Computed values

formula & space group & system & measured & functional & result \\
\hline
BaSbH & P1 & - & - & DFT (PBEsol) & a-axis lattice constant 5.364 Å; lattice parameter b 5.447 Å; unit-cell edge length c 6.540 Å; crystallographic density Dx 5.192 g cm⁻³; mean nearest-neighbour (NN) spacing 2.135 Å; shortest bond length from Sb to its first coordination sphere 2.690 Å \\
MnPd5Bi intermetallic & P4/mmm & spins parallel & - & DFT (PBEsol) & a-axis lattice constant 3.914 Å; unit-cell edge length c 7.662 Å; crystallographic density Dx 11.26 g cm⁻³; mean nearest-neighbour (NN) spacing 2.725 Å \\
MnPt4CoNi3 & Imm2 & +3% biaxial strain in the (001) plane & - & DFT (PBEsol) & a-axis lattice constant 3.773 Å; lattice parameter b 8.211 Å; unit-cell edge length c 7.769 Å; crystallographic density Dx 14.77 g cm⁻³; mean nearest-neighbour (NN) spacing 2.546 Å; shortest bond length from Ni to its first coordination sphere 2.437 Å \\
Ga4Al3P2As5 & Imm2 & at 1 GPa & - & hybrid DFT (HSE06) & a-axis lattice constant 3.952 Å; lattice parameter b 3.952 Å; unit-cell edge length c 39.14 Å; crystallographic density Dx 4.327 g cm⁻³; mean nearest-neighbour (NN) spacing 2.412 Å; shortest bond length from P to its first coordination sphere 2.378 Å \\
CdMgSTe & I-4m2 & at 6 GPa & - & DFT (r2SCAN) & a-axis lattice constant 5.578 Å; unit-cell edge length c 11.09 Å; crystallographic density Dx 5.705 g cm⁻³; mean nearest-neighbour (NN) spacing 2.610 Å; shortest bond length from Cd to its first coordination sphere 2.584 Å; longest Cd bond length in the first coordination shell 2.960 Å \\
LuNiPb & P63mc & at 8 GPa & - & DFT (r2SCAN) & a-axis lattice constant 4.415 Å; unit-cell edge length c 6.742 Å; crystallographic density Dx 12.86 g cm⁻³; mean nearest-neighbour (NN) spacing 2.684 Å; shortest bond length from Pb to its first coordination sphere 2.599 Å; longest Pb bond length in the first coordination shell 3.115 Å \\
zirconium nickel silicide Zr2Ni12Si7 & P-3 & - & - & DFT (r2SCAN) & a-axis lattice constant 9.143 Å; unit-cell edge length c 3.545 Å; crystallographic density Dx 7.010 g cm⁻³; mean nearest-neighbour (NN) spacing 2.314 Å; shortest bond length from Ni to its first coordination sphere 2.259 Å; longest Ni bond length in the first coordination shell 2.740 Å \\
V5Ir & Cmmm & at 8 GPa & - & DFT (r2SCAN) & a-axis lattice constant 4.255 Å; lattice parameter b 12.40 Å; unit-cell edge length c 2.927 Å; crystallographic density Dx 9.611 g cm⁻³; mean nearest-neighbour (NN) spacing 2.515 Å; shortest bond length from Ir to its first coordination sphere 2.576 Å \\
rock salt indium phosphide & Fm-3m & - & InP (cubic, F-43m): density = 4.81 g/cm³ (300 K) & DFT (r2SCAN) & a-axis lattice constant 5.496 Å; crystallographic density Dx 5.832 g cm⁻³; mean nearest-neighbour (NN) spacing 2.748 Å; shortest bond length from P to its first coordination sphere 2.748 Å; longest P bond length in the first coordination shell 2.748 Å \\
V4W4Sn intermetallic & Imm2 & - & - & DFT (r2SCAN) & a-axis lattice constant 3.145 Å; lattice parameter b 9.334 Å; unit-cell edge length c 9.393 Å; crystallographic density Dx 12.74 g cm⁻³; mean nearest-neighbour (NN) spacing 2.611 Å; shortest bond length from Sn to its first coordination sphere 2.761 Å \\
C6Cl4O2 & P21/c & -0.75% biaxial strain in the (001) plane & C6Cl4O2 (P21/c): a = 8.575, b = 5.69, c = 8.7 Å (single crystal, 100 K, single-crystal X-ray diffraction, on the paper's own axes) & HSE06+D3 & a-axis lattice constant 8.630 Å; lattice parameter b 5.794 Å; unit-cell edge length c 8.767 Å; crystallographic density Dx 1.934 g cm⁻³; mean nearest-neighbour (NN) spacing 1.413 Å; shortest bond length from O to its first coordination sphere 1.212 Å \\
NbW3S7Se & P3m1 & at 1 GPa & - & rev-vdW-DF2 & a-axis lattice constant 3.210 Å; unit-cell edge length c 24.47 Å; crystallographic density Dx 7.209 g cm⁻³; mean nearest-neighbour (NN) spacing 2.438 Å; shortest bond length from Nb to its first coordination sphere 2.436 Å; longest Nb bond length in the first coordination shell 2.576 Å \\
Ga2BN3 & Imm2 & at 2.5 GPa & - & DFT (r2SCAN) & a-axis lattice constant 2.946 Å; lattice parameter b 8.861 Å; unit-cell edge length c 4.262 Å; crystallographic density Dx 5.739 g cm⁻³; mean nearest-neighbour (NN) spacing 1.700 Å; shortest bond length from N to its first coordination sphere 1.549 Å \\
C10H5ClO3 & P-1 & - & - & r2SCAN+D3(BJ) & a-axis lattice constant 3.800 Å; lattice parameter b 5.875 Å; unit-cell edge length c 18.26 Å; crystallographic density Dx 1.710 g cm⁻³; mean nearest-neighbour (NN) spacing 1.216 Å; shortest bond length from Cl to its first coordination sphere 1.736 Å \\
TiWCSi & R3m & - & - & DFT (r2SCAN) & a-axis lattice constant 3.074 Å; unit-cell edge length c 19.16 Å; crystallographic density Dx 8.634 g cm⁻³; mean nearest-neighbour (NN) spacing 2.244 Å; shortest bond length from Ti to its first coordination sphere 2.098 Å; longest Ti bond length in the first coordination shell 2.098 Å \\
cerium iron germanide Ce2FeGe4 & Amm2 & - & - & DFT (PBEsol) & a-axis lattice constant 4.119 Å; lattice parameter b 4.167 Å; unit-cell edge length c 15.86 Å; crystallographic density Dx 7.644 g cm⁻³; mean nearest-neighbour (NN) spacing 2.564 Å; shortest bond length from Fe to its first coordination sphere 2.301 Å \\
K3TeO3F3 & R3 & +3% biaxial strain in the (0001) plane & - & hybrid DFT (HSE06) & a-axis lattice constant 6.480 Å; unit-cell edge length c 14.86 Å; crystallographic density Dx 3.225 g cm⁻³; mean nearest-neighbour (NN) spacing 2.163 Å; shortest bond length from F to its first coordination sphere 2.015 Å; longest F bond length in the first coordination shell 2.015 Å \\
Hf2RuAl3 intermetallic & P6_3/mmc & - & - & DFT (r2SCAN) & a-axis lattice constant 5.233 Å; unit-cell edge length c 8.444 Å; crystallographic density Dx 8.940 g cm⁻³; mean nearest-neighbour (NN) spacing 2.729 Å; shortest bond length from Ru to its first coordination sphere 2.597 Å; longest Ru bond length in the first coordination shell 2.597 Å \\
Mo2GaC MAX phase & P63/mmc & - & a = 3.01, c = 13.18 Å (MAX phase), density = 8.79 g/cm³ (theoretical density from lattice parameters) & DFT (r2SCAN) & a-axis lattice constant 3.063 Å; unit-cell edge length c 13.07 Å; crystallographic density Dx 8.557 g cm⁻³; mean nearest-neighbour (NN) spacing 2.275 Å; shortest bond length from Mo to its first coordination sphere 2.117 Å; longest Mo bond length in the first coordination shell 2.117 Å \\
rhodochrosite (MnCO3) & R-3c & - & a = 4.777, c = 15.66 Å (rhodochrosite, synthetic), density = 3.7 g/cm³ (hexagonal, 298 K) & DFT (r2SCAN) & a-axis lattice constant 4.775 Å; unit-cell edge length c 15.51 Å; crystallographic density Dx 3.739 g cm⁻³; mean nearest-neighbour (NN) spacing 1.470 Å; shortest bond length from O to its first coordination sphere 1.292 Å; longest O bond length in the first coordination shell 1.292 Å \\
C18H4F4N4S4 & P-1 & at 1.5 GPa & C18H4F4N4S4 (P-1): a = 3.855, b = 6.64, c = 16.61 Å (single crystal, single-crystal X-ray diffraction, on the paper's own axes) & HSE06+D3 & a-axis lattice constant 4.193 Å; lattice parameter b 6.395 Å; unit-cell edge length c 14.95 Å; crystallographic density Dx 2.062 g cm⁻³; mean nearest-neighbour (NN) spacing 1.317 Å; shortest bond length from H to its first coordination sphere 1.078 Å \\
CoNiPt2 & Pmmm & Pmmm order with 50% unlike pairs & - & DFT (PBEsol) & a-axis lattice constant 2.664 Å; lattice parameter b 3.620 Å; unit-cell edge length c 16.02 Å; crystallographic density Dx 16.37 g cm⁻³; mean nearest-neighbour (NN) spacing 2.613 Å \\
TaNbRh6 intermetallic & P4/mmm & - & - & DFT (r2SCAN) & a-axis lattice constant 5.470 Å; unit-cell edge length c 3.871 Å; crystallographic density Dx 12.78 g cm⁻³; mean nearest-neighbour (NN) spacing 2.735 Å; shortest bond length from Rh to its first coordination sphere 2.734 Å; longest Rh bond length in the first coordination shell 2.736 Å \\
Ba2SrUO6 & R-3 & - & - & DFT (r2SCAN) & a-axis lattice constant 6.332 Å; unit-cell edge length c 15.07 Å; crystallographic density Dx 6.631 g cm⁻³; mean nearest-neighbour (NN) spacing 2.241 Å \\